| Compound | Space group | Case | Method | Remark | top zone-centre optical mode [1/cm] | measured |
|---|---|---|---|---|---|---|
| MnAlB | C2/m, monoclinic | - | DFT-HSE06 | without LO-TO splitting | 977 | - |
| Ta3MoCo2Cu2 | P4mm, tetragonal | - | EAM (force field) | doubtful: it relaxed to a cell whose proportions differ from the given one's by over 8%; without LO-TO splitting | 234 | - |
| SrZrIrAl | F-43m, cubic | - | WC | without LO-TO splitting | 262 | - |
| Cu3W13 | Amm2, orthorhombic | - | PET-MAD-S 1.6 (machine-learned potential) | without LO-TO splitting | 215 | - |
| CdHg3STe3 | Pmm2, orthorhombic | - | PET-OMAD-S (machine-learned potential) | without LO-TO splitting | 227 | - |
| Mo3Co2Ni | P-6m2, hexagonal | - | DFT-HSE06 | doubtful; without LO-TO splitting | 270 | - |
| Co3PtAl4 | Pmmm, orthorhombic | - | DFT-HSE06 | without LO-TO splitting | 385 | - |
| Hf3Ga2 | P4/mbm, tetragonal | - | PET-OMat-S (machine-learned potential) | without LO-TO splitting | 244 | - |
| Nb6CuP2 | P-62m, hexagonal | - | PET-MAD-S 1.6 (machine-learned potential) | without LO-TO splitting | 360 | - |
| C10H8As3O6V | C2, monoclinic | - | rVV10 | without LO-TO splitting | 3102 | - |
| Hf3RhCo2Al3 | P-62m, hexagonal | - | DFT-PBEsol | without LO-TO splitting | 361 | - |
| La4Au3Zn | Pmm2, orthorhombic | - | DFT-r2SCAN | without LO-TO splitting | 134 | - |
| Al2AsSb | R3m, rhombohedral | - | DFT-PBEsol | without LO-TO splitting | 362 | - |
| Fe2Co3Ge | P-3m1, trigonal | - | SevenNet-l3i5 (machine-learned potential) | without LO-TO splitting | 234 | - |
| SiGe | P-3m1, trigonal | - | AM05 | without LO-TO splitting | 478 | Si0.5Ge0.5 (diamond-type random alloy, Fd-3m): highest zone-centre phonon = 490 cm⁻¹ (film, 300 K, Raman scattering) |
| Sc2AsSe | Pmmn, orthorhombic | - | DFT-PBEsol | without LO-TO splitting | 271 | - |
| Bi2InS4I | C2/m, monoclinic | - | PET-MAD-S 1.6 (machine-learned potential) | without LO-TO splitting | 283 | - |
| Hf4CP | I41md | - | DFT-PBEsol | without LO-TO splitting | 621 | - |
| Mg5RhZn | P4/mmm, tetragonal | - | DFT-HSE06 | without LO-TO splitting | 292 | - |
| C2H7N3O2 | P-1, triclinic | - | PET-OMAD-S+D3(BJ) (machine-learned potential) | without LO-TO splitting | 3129 | - |
| CaOF | C2/m | - | DFT-PBEsol | without LO-TO splitting | 904 | - |
| CuAg | Pmma, orthorhombic | - | DFT-PBEsol | without LO-TO splitting | 209 | - |
| Mn5HgS4Se2 | P3m1, trigonal | - | SevenNet-0 (machine-learned potential) | without LO-TO splitting | 276 | - |
| HfNbCPb | P-3m1 | - | PET-OMAD-S (machine-learned potential) | without LO-TO splitting | 614 | - |
| Sn2ZrS6 | - | sheet | DFT-PBEsol | without LO-TO splitting | 349 | - |
| MnCo2Fe8 | C2/m | - | MACE-MPA-0 (machine-learned potential) | without LO-TO splitting | 274 | - |
| In3P2As | Immm, orthorhombic | - | GFN1-xTB (tight binding) | without LO-TO splitting | 296 | - |
| Si4Ge3Sn | Pmm2, orthorhombic | - | DFT-PBEsol | without LO-TO splitting | 400 | - |
| Ir3Co4Pt | P4mm | - | MACE-MPA-0 (machine-learned potential) | without LO-TO splitting | 229 | - |
| CoAu2Ga2 | P3m1, trigonal | - | DFT-PBEsol | without LO-TO splitting | 239 | - |
| TaAu5 | Cmmm | - | DFT-HSE06 | without LO-TO splitting | 143 | - |
| Ca5CrSe6 | C2/m, monoclinic | - | MACE-MPA-0 (machine-learned potential) | without LO-TO splitting | 240 | - |